DFT results

Co6 Ir1 Ni5 (0 0 1) [Immm], d_slab = 10.4 Å
functional: PBEsol
work function Φ: 4.83 eV

Cl2 Cs1 F1 Hg1 [P2_1/m]
functional: MS-B86bl
remark: doubtful: it includes the strain energy of another functional's geometry
formation energy from the elements: -1.34 eV/atom

Co3 Zn1 [P4/mmm]
functional: SOGGA
magnetic moment per atom: 1.08 μ_B/atom

As2 Mg1 Sn2 [R-3m]
functional: PBEsol
lowest optical-branch frequency at the BZ center (negative for an imaginary mode): 67.64 cm-1

Cs2MnBr6 [Fm-3m], (111) surface, 12.2 Å film
functional: PET-OMat-S (machine-learned potential)
E_surf: 0.04 J m⁻²

1T-TiS2 [P-3m1]
functional: LDA
volume per atom: 17.4 Å³ per atom
lab value: volume 19.14 Å³/atom (diffraction)

famatinite-type Cu3AsSe4, tungsten incorporated on the copper sublattice (WCu) (site 2 of 2), substitution level 1/12
functional: AM05
DOS within ~0.4 eV of EF: 0.395 states/eV per atom

Ag1 Au1 Ca6 [I4/mmm], neutral argon interstitial defect (Ar_i), cell size N_atoms = 32
functional: PBEsol
remark: doubtful: it relaxed to a cell whose proportions differ from the given one's by over 8%
DOS within ~0.4 eV of EF: 0.880 states/eV per atom

Cr1 Cs1 Se2 (11-20) [R-3m], d_slab = 9.6 Å
functional: HSE06
magnetic moment per atom: 0.75 μ_B/atom

C2 Ge1 Nb4 Sb1 [P-6m2]
functional: BEEF-vdW
remark: doubtful: it includes the strain energy of another functional's geometry
formation energy from the elements: -0.48 eV/atom

Mn1 Ti1 V2 [Immm]
functional: r2SCAN
a: 2.942 Å
b-axis length: 4.164 Å
cell parameter along the c axis: 8.608 Å

As1 Ca2 N1 Zn1 (0 1 0) [P2_1/m], d_slab = 7.6 Å
functional: WC
ionisation energy: 3.36 eV

I1 N1 Th1, bromine incorporated on the iodine sublattice (BrI) in a sheet, 25% Br doping
functional: HSE06
ionisation energy: 6.64 eV

La1 Rb1 S2 [R-3m]
functional: HSE06
calculated band gap Eg: 3.52 eV
lab value: La1 Rb1 S2 (R-3m): band gap 3.84 eV (doped, band edge in photoluminescence excitation)

Mg1 O2 V1 [I4_1/amd], sodium incorporated on the magnesium sublattice (Na_Mg), substitution level 1/8
functional: HSE06
net spin magnetic moment per cell: 1 μB
highest spin moment of any atom: 2.584 μB

Au [Fm-3m]
functional: MACE-MPA-0 (machine-learned potential)
Hill shear modulus: 19.48 GPa
Young's modulus (Voigt–Reuss–Hill average): 55.76 GPa
C11: 151.0 GPa
C12: 127.2 GPa
C44: 27.16 GPa
Poisson's ratio (Hill): 0.431
lab value: shear modulus 27.5 GPa, Young's modulus 78 GPa (fcc), C11 191 GPa (cubic, 298 K), C12 162.98 GPa (single crystal, 296.5 K), C44 42.4 GPa (fcc, single crystal, 300 K), Poisson's ratio 0.42 (fcc, as drawn)